{"compound": "trigonal In4Ga2P5As", "space_group": "No. 156", "system": "under uniaxial strain of +3% in the [1-100] direction", "method": "GFN1-xTB (tight binding)", "strain energy per atom [meV/atom]": 5.103, "longitudinal stress in uniaxial tension (+) or compression (−) [GPa]": 2.216}
{"compound": "tetragonal CuCo2GaTe4", "space_group": "No. 121", "method": "DFT-PBEsol", "remark": "not the ground state; doubtful", "cell volume per atom [Å³ per atom]": 24.1}
{"compound": "cubic RhCo3O", "space_group": "No. 221", "method": "DFT-r2SCAN", "E_f [eV atom⁻¹]": -0.15}
{"compound": "orthorhombic Ag2GeS3", "space_group": "No. 36", "method": "DFT-r2SCAN", "cell volume per atom [Å³ per atom]": 22.3, "measured": "volume = 22.06 Å³/atom (diffraction)"}
{"compound": "orthorhombic ordered PbSe0.5Te0.5", "space_group": "No. 31", "method": "PET-MAD-S 1.6 (machine-learned potential)", "remark": "doubtful: it includes the strain energy of another functional's geometry", "E_f [eV atom⁻¹]": -0.58}
{"compound": "trigonal CoAu3Sn4", "space_group": "No. 164", "method": "DFT-HSE06", "E_f [eV atom⁻¹]": -0.04}
{"compound": "Ga4TeSe5", "space_group": "C2", "method": "DFT-PBEsol", "min. optical phonon freq. at Γ (imag. as negative) [cm-1]": 42.60, "589 nm reflectivity [%]": 49.64, "index of refraction n for 589 nm light": 4.627, "Im(ñ) at 589 nm": 2.256, "index of refraction n for 193 nm light": 1.445, "Im(ñ) at 193 nm": 2.481}
{"compound": "Sr3MnN3", "space_group": "P63/m", "system": "+1% biaxial strain in the (0001) plane, other dimensions held", "method": "DFT-r2SCAN", "electronic DOS in a window of about ±0.4 eV centered on the Fermi energy [states/eV per atom]": 0.404, "maximum local spin moment [Bohr magnetons]": 1.397, "strain energy per atom [meV/atom]": 0.996, "half-trace of the in-plane stress tensor (compression negative) [GPa]": 1.134}
{"compound": "triclinic Ga5NPAs3", "space_group": "No. 1", "system": "P1-type order, 40% pairs of dissimilar atoms", "method": "DFT-PBEsol", "remark": "doubtful: it relaxed to a cell whose proportions differ from the given one's by over 8%", "cell volume per atom [Å³ per atom]": 19.5}
{"compound": "monoclinic Cu3AgCd2Si2Se8", "space_group": "No. 5", "method": "DFT-HSE06", "E_f [eV atom⁻¹]": -0.51}
{"compound": "Fe2Ni9As", "space_group": "P4/mmm", "method": "PBEsol+DMFT", "highest long-lived on-site d-electron moment in the paramagnetic (PM) phase [Bohr magnetons]": 2.548, "instantaneous d-shell moment (maximum over sites) [Bohr magnetons]": 2.763}
{"compound": "orthorhombic NiCuAl2", "space_group": "No. 67", "method": "HSEsol+SOC", "cell volume per atom [Å³ per atom]": 12.3}
{"compound": "hexagonal Mo3InO9", "space_group": "No. 183", "system": "+3.6% strain along the [0001] axis, no transverse cell relaxation", "method": "DFT-PBEsol", "net spin moment [μB per atom]": 0.06}
{"compound": "AuNa2AsS4", "space_group": "Pmn21", "method": "rev-vdW-DF2", "calculated smallest direct gap [eV]": 0.919}
{"compound": "MgZrFeGe2", "space_group": "C2/m", "method": "DFT-HSE06", "E_f [eV atom⁻¹]": -0.13}
{"compound": "tetragonal HfNb2In", "space_group": "No. 123", "method": "DFT-r2SCAN", "cell volume per atom [Å³ per atom]": 19.5}
{"compound": "Sc5AsO4", "space_group": "Immm", "method": "DFT-r2SCAN", "electronic DOS in a window of about ±0.2 eV centered on the Fermi energy [states/eV per atom]": 0.466, "polycrystalline shear modulus in the Voigt-Reuss-Hill approximation [GPa]": 79.09, "isotropic Young's modulus in the Voigt–Reuss–Hill (VRH) scheme [GPa]": 200.7, "Hill-averaged Poisson ratio": 0.269, "polycrystalline P-wave velocity [km/s]": 7.335, "shear sound speed (polycrystalline) [km/s]": 4.124}
{"compound": "rhombohedral In4AlN4As", "space_group": "No. 160", "system": "under uniaxial strain of +2.4% in the [0001] direction", "method": "DFT-r2SCAN", "cell volume per atom [Å³ per atom]": 16.8}
{"compound": "Pb3Cd3S2Se4", "space_group": "P-3m1", "method": "DFT-PBEsol", "min. optical phonon freq. at Γ (imag. as negative) [cm-1]": 32.53}
{"compound": "Pd5NiGe4", "space_group": "Pm", "system": "+1.5% uniaxial strain along [100], other dimensions held", "method": "HSE12s", "electronic DOS in a window of about ±0.2 eV centered on the Fermi energy [states/eV per atom]": 0.152, "strain energy per atom [meV/atom]": 2.103, "longitudinal stress in uniaxial tension (+) or compression (−) [GPa]": 2.874}
{"compound": "Sr2Cu2Al", "space_group": "R-3m", "system": "-1.2% biaxial strain in the (0001) plane", "method": "r2SCAN+SOC", "remark": "doubtful", "strain energy per atom [meV/atom]": 3.354}
{"compound": "orthorhombic NbMnCoPt", "space_group": "No. 47", "method": "DFT (LDA)", "ΘD (elastic) [K]": 478.9}
{"compound": "CoNiAgSb4", "space_group": "C2/m", "system": "+1% biaxial strain in the (010) plane, other dimensions held", "method": "DFT (LDA)", "calculated bandgap energy [eV]": 0.00}
{"compound": "hexagonal V2InN", "space_group": "No. 194", "system": "using the Ti2InN cell parameters", "method": "DFT-HSE06", "calculated bandgap energy [eV]": 0.00}